DFT results

| compound | symmetry | system | theory | remark | maximum zone-center phonon frequency (no LO-TO splitting) [cm-1] | experiment |
|---|---|---|---|---|---|---|
| W2SeS2Te | Cm | -1% uniaxial strain along [001] | r²SCAN+rVV10 | without LO-TO splitting | 419 | - |
| Ga2Sc3N5 | R3m | - | r²SCAN | without LO-TO splitting | 719 | - |
| SrPbTeO6 | #149 | - | r²SCAN | without LO-TO splitting | 674 | - |
| 2H delafossite copper(I) aluminate | - | +0.8% biaxial strain in the (10-10) plane | HSE06 | without LO-TO splitting | 859 | unstrained CuAlO2 (delafossite 3R, R-3m): highest zone-centre phonon = 773 cm⁻¹ (powder, 300 K, Raman spectroscopy) |
| TaNbAsP | Pc | - | PBEsol | without LO-TO splitting | 382 | - |
| BaMgIn2 | #225 | - | PBEsol | without LO-TO splitting | 138 | - |
| Cd5S2Se2Te | #160 | - | Stillinger-Weber (force field) | without LO-TO splitting | 356 | - |
| ordered Ta0.5Nb0.5Mo4 | #65 | -1% biaxial strain in the (001) plane | r²SCAN | without LO-TO splitting | 276 | - |
| Sn3Ge4C | #156 | -1% uniaxial strain along [0001] | r²SCAN | without LO-TO splitting | 579 | - |
| SrCaSn2O6 | #26 | - | PBEsol | without LO-TO splitting | 704 | - |
| L12 NbRu3 | Pm-3m | -1.6% biaxial strain in the (111) plane | r²SCAN | without LO-TO splitting | 222 | - |
| Ag2GeSiS4 | #42 | - | SevenNet-l3i5 (machine-learned potential) | without LO-TO splitting | 478 | - |
| rock-salt scandium monoselenide | #225 | -0.75% biaxial strain in the (110) plane | LDA | without LO-TO splitting | 271 | - |
| MgIr2ZnGa2 | #164 | - | PET-MAD-S 1.6 (machine-learned potential) | without LO-TO splitting | 324 | - |
| Cd4HgSeTe4 | I-4m2 | - | PET-OMAD-S (machine-learned potential) | without LO-TO splitting | 168 | - |
| AgGaSSe | #160 | - | rVV10 | without LO-TO splitting | 303 | - |